DFT results

DFT (PBE) predicts that LaO6RbRu2 in P4/mmm, no. 123 has a theoretical density of 6.906 g/cc, an average nearest-neighbor distance ⟨d_NN⟩ of 2.127 Å, an a-axis length of 4.034 Å, a unit-cell parameter c of 7.720 Å and a mean Rb-site bond distance (CN = 12) of 2.930 Å. DFT (PBE) predicts that ordered GaP0.5As0.25Sb0.25 in R3m, no. 160 has a theoretical density of 4.697 g/cc, an average nearest-neighbor distance ⟨d_NN⟩ of 2.438 Å, an a-axis length of 4.063 Å, a unit-cell parameter c of 39.87 Å and a mean Ga-site bond distance (CN = 4) of 2.492 Å. DFT (PBEsol) predicts that AuGaS2 in P3m1, no. 156 (remark: doubtful) has a theoretical density of 6.366 g/cc, an average nearest-neighbor distance ⟨d_NN⟩ of 2.306 Å, an a-axis length of 3.892 Å and a mean Ga-site bond distance (CN = 4) of 2.384 Å. PBE+D3(BJ) gives As2PbSi in R3m, no. 160 a theoretical density of 5.637 g/cc, an average nearest-neighbor distance ⟨d_NN⟩ of 2.458 Å, an a-axis length of 3.882 Å, a unit-cell parameter c of 26.07 Å and a mean Si-site bond distance (CN = 4) of 2.430 Å. DFT-LDA predicts that ordered PbSe0.75Te0.25 in Imm2, no. 44 has a theoretical density of 7.050 g/cc, an average nearest-neighbor distance ⟨d_NN⟩ of 2.933 Å, an a-axis length of 4.754 Å, a lattice constant b of 12.33 Å, a unit-cell parameter c of 9.592 Å and a mean Pb-site bond distance (CN = 4) of 2.997 Å. r2SCAN meta-GGA predicts that ordered Mg0.5Cd0.5O in P3m1, no. 156 has a theoretical density of 5.002 g/cc, an average nearest-neighbor distance ⟨d_NN⟩ of 2.023 Å, an a-axis length of 3.394 Å, a unit-cell parameter c of 5.615 Å and a mean Cd-site bond distance (CN = 4) of 2.171 Å. DFT (PBE) gives calcite-type aluminum orthoborate a theoretical density of 3.487 g/cc, an average nearest-neighbor distance ⟨d_NN⟩ of 1.498 Å, an a-axis length of 4.507 Å, a unit-cell parameter c of 13.93 Å and a mean Al-site bond distance (CN = 6) of 1.948 Å. Measurements on it find a = 4.464, c = 13.745 Å (diffraction). DFT (PBEsol) predicts that hafnium orthosilicate in Cmmm, no. 65 has a theoretical density of 7.373 g/cc, an average nearest-neighbor distance ⟨d_NN⟩ of 1.849 Å, an a-axis length of 6.334 Å, a lattice constant b of 6.516 Å, a unit-cell parameter c of 2.953 Å and a mean Hf-site bond distance (CN = 6) of 2.055 Å. Experimentally, HfSiO4 (tetragonal, I41/amd) has a density of 7 g/cm³ (298 K). r2SCAN meta-GGA predicts that Ge2O3Zn in C2/m, no. 12 has a theoretical density of 5.250 g/cc, an average nearest-neighbor distance ⟨d_NN⟩ of 1.993 Å, an a-axis length of 8.750 Å, a lattice constant b of 5.131 Å, a unit-cell parameter c of 7.897 Å and a ∠(a, c) of the conventional cell of 112.6 deg. DFT (PBEsol) gives Ni3S4 in Fd-3m (-0.8% biaxial strain in the (001) plane) a theoretical density of 5.054 g/cc, an average nearest-neighbor distance ⟨d_NN⟩ of 2.173 Å, a shortest Ni–X distance (X in the first shell) of 2.146 Å, a longest Ni–neighbour distance in the first coordination sphere of 2.253 Å and a strain perpendicular to the (001) plane of 0.793 %. In the lab, unstrained Ni3S4 (cubic, Fd-3m) shows a density of 4.77 g/cm³ (298 K). DFT (PBE) predicts that BiTe in Fm-3m (+1.5% biaxial strain in the (110) plane) has a theoretical density of 8.057 g/cc, an average nearest-neighbor distance ⟨d_NN⟩ of 3.242 Å, a shortest Bi–X distance (X in the first shell) of 3.242 Å, a longest Bi–neighbour distance in the first coordination sphere of 3.301 Å and a strain perpendicular to the (110) plane of -2.160 %. Experiment gives unstrained BiTe (tsumoite, P-3m1) a density of 8.23 g/cm³. DFT (PBEsol) predicts that O4WZr in P4/mmm, no. 123 has a theoretical density of 9.126 g/cc, an average nearest-neighbor distance ⟨d_NN⟩ of 2.134 Å, an a-axis length of 3.552 Å, a unit-cell parameter c of 4.891 Å and a mean W-site bond distance (CN = 8) of 2.123 Å. DFT (PBE) gives B2 cobalt aluminide in Pm-3m, no. 221 (+0.5% equibiaxial strain in (110)) a theoretical density of 6.106 g/cc, an average nearest-neighbor distance ⟨d_NN⟩ of 2.470 Å, a shortest Al–X distance (X in the first shell) of 2.470 Å, a longest Al–neighbour distance in the first coordination sphere of 2.482 Å and a strain perpendicular to the (110) plane of -0.272 %. When unstrained CoAl (Pm-3m) is measured, the density is 6.04 g/cm³ (given as specific gravity). r²SCAN+D3(BJ) gives molybdenum diselenide in P2_1/m, no. 11 a theoretical density of 6.711 g/cc, an average nearest-neighbor distance ⟨d_NN⟩ of 2.534 Å, an a-axis length of 5.927 Å, a lattice constant b of 3.291 Å, a unit-cell parameter c of 12.92 Å and a ∠(a, c) of the conventional cell of 94.27 deg. Measurements on MoSe2 (2H, P63/mmc) find a density of 6.9 g/cm³. DFT (PBE) gives ordered Hf0.5Ti0.5O2 in C2/m, no. 12 (C2/m ordering, 75% unlike pairs) a theoretical density of 6.168 g/cc, an average nearest-neighbor distance ⟨d_NN⟩ of 1.982 Å, an a-axis length of 10.90 Å, a lattice constant b of 3.926 Å, a unit-cell parameter c of 7.830 Å and a ∠(a, c) of the conventional cell of 111.1 deg. Measurements on Hf0.5Ti0.5O2 (Pbcn) find a density of 7.21 g/cm³. DFT (PBEsol) predicts that ordered Ba0.5Sr0.5TiO3 in P4/mmm, no. 123 (P4/mmm ordering, 67% unlike pairs) has a theoretical density of 5.653 g/cc and an average nearest-neighbor distance ⟨d_NN⟩ of 2.131 Å.